MACE-MPA-0 (machine-learned potential) predicts that Sr2SnSb2 (Cmc2_1) has a bulk modulus B of 30 GPa.

TASK predicts that urea (CH4N2O) (P-42_1m) (external pressure of 4 GPa) has an electron effective mass m* of 2.46 m₀.

LAK gives CaTiSeO6 (P-31m) (remark: doubtful: it includes the strain energy of another functional's geometry) an energy per atom referenced to the P312 atomic arrangement of 269.4 meV per atom.

In the lab, SnPb2Se3 (alloy, Fm-3m) shows a band gap of 0.1 eV (film, doped, 2 K, infrared Landau-level magneto-spectroscopy). DFT-LDA gives SnPb2Se3 (P-3m1) a computed Eg of 0.0 eV.

r2SCAN+rVV10 gives Cs2H2Te (C2/c) (under biaxial strain of -1% in the (010) plane) an electron effective mass m* of 0.56 m₀.

GGA-PBEsol predicts that Fe6PtPd (Cm) has an electronic density of states near the Fermi level (within about 0.4 eV) of 1.195 states/eV per atom, a spin polarization near the Fermi level of -36.28 %, a highest spin magnetic moment among all atomic sites of 2.680 μB and an energy per atom referenced to the P4/mmm atomic arrangement of 0.569 meV per atom.

r2SCAN meta-GGA predicts that NpH3 (P-3m1) (+2.4% biaxial strain in the (0001) plane) (remark: doubtful: the result may have an error that comes from the set-up or the analysis) has a highest spin magnetic moment among all atomic sites of 3.014 μB.

r2SCAN meta-GGA gives zinc-blende GaSb (F-43m) (-1.6% biaxial strain in the (001) plane) a lowest q = 0 optical phonon frequency ν_opt (minus sign if imaginary) of 228.5 cm^-1.

PBEsol+DMFT gives WPt2Co (Cmcm) (at 2 GPa) a maximum dynamically screened moment of a d shell in the paramagnetic state of 0.393 μB, a largest instantaneous d-shell magnetic moment of 1.500 μB and a quasiparticle mass enhancement factor m*/mb of 1.364.

HSE06 hybrid DFT gives infinite-layer LaNiO2 (external pressure of 5 GPa) an electronic density of states near the Fermi level (within about 0.2 eV) of 0.068 states/eV per atom, a spin polarization near the Fermi level of 74.10 % and a highest spin magnetic moment among all atomic sites of 1.008 μB.

r2SCAN meta-GGA gives Sr12Si3GeO4 (Pm) (-1.5% uniaxial deformation along [001]) a maximum first-shell Sr–neighbour separation r_max of 2.570 Å and a strain averaged over the two transverse directions of 0.310 %.

MN15-L predicts that CrB-type niobium monoboride (+2% uniaxial deformation along [100]) has an electronic density of states near the Fermi level (within about 0.2 eV) of 0.233 states/eV per atom and an average Fermi velocity of 5.999 10⁵ m/s.